How well do first-principles methods describe CaMgSn (Pnma)?

Volume: calculated: DFT (PBE) 27.3 Å³/atom; DFT (PBEsol) 26.27 Å³/atom; r2SCAN+rVV10 26.64 Å³/atom; PET-OMAD-S (machine-learned potential) 26.22 Å³/atom; r2SCAN meta-GGA 26.93 Å³/atom; DFT-LDA 25.21 Å³/atom | lab: 26.68 Å³/atom (diffraction)